When Pb$_2$HfTiO$_6$ (No. 123) is calculated with DFT-PBE, the average volume per atom is 13.5 Å^3/atom.

When Sr$_2$ZrTiO$_6$ (No. 123) is calculated with AM05 (remark: doubtful), the average electron effective mass is 0.66 m0.

We ran DFT-PBEsol on Au2BiScO4 (P-3m1) (on the lattice of Au2BiGaO4) and found that its average electron effective mass is 0.38 m0.

We ran r2SCAN+rVV10 on ZrSi$_2$C$_3$ (No. 156) and found that its calculated density is 4.450 g/cm3, its avg. NN distance r$_{NN}$ is 1.870 Å, its a is 2.912 Å, its c is 9.324 Å and its average distance from the Zr site to its first coordination shell is 2.267 Å.

Measurements on Sc (P63/mmc) find a volume of 25.00 Å³/atom (diffraction). We ran MACE-MPA-0 (machine-learned potential) on bcc scandium and found that its average volume per atom is 24.5 Å^3/atom.

When PbCdGeSe$_4$ (No. 82) is calculated with PBE0@PBE, the calculated bandgap energy is 2.69 eV.

We ran DFT-PBEsol on a free-standing 2D crystal of Al$_5$Ga$_3$Te$_4$Se$_4$ (-1.6% biaxial strain in its plane) (remark: doubtful) and found that its ionization potential is 4.90 eV.

We ran DFT (LDA) on CdHgS$_2$ (No. 156) (-1% uniaxial strain along [11-20]) and found that its E$_{strain}$ is 0.348 meV per atom and its uniaxial stress (+ tensile, − compressive) is -0.458 GPa.

We ran PET-OMAD-S (machine-learned potential) on Cd$_2$Mg$_3$S$_3$Se$_2$ (No. 160) and found that its C$_{44}$ is 12.90 GPa, its Poisson's ratio (Voigt–Reuss–Hill average) is 0.371, its longitudinal wave velocity of the polycrystalline aggregate is 4.443 km s⁻¹, its transverse sound velocity v$_t$ of the polycrystalline aggregate is 2.014 km s⁻¹ and its elastic Debye temperature θ$_D$ is 231.9 K.

We ran MACE-MPA-0 (machine-learned potential) on AuAg$_7$InBi (No. 6) and found that its bulk modulus B$_0$ is 55 GPa.

We ran PET-OMAD-S+D3(BJ) (machine-learned potential) on InGaN$_2$ (No. 156) (-1.2% uniaxial strain along [0001]) and found that its average volume per atom is 13.1 Å^3/atom.

We ran SevenNet-0 (machine-learned potential) on Mg$_3$CdZn$_2$O$_6$ (No. 6) (remark: without LO-TO splitting) and found that its highest-frequency Γ mode without LO–TO splitting is 569 cm⁻¹.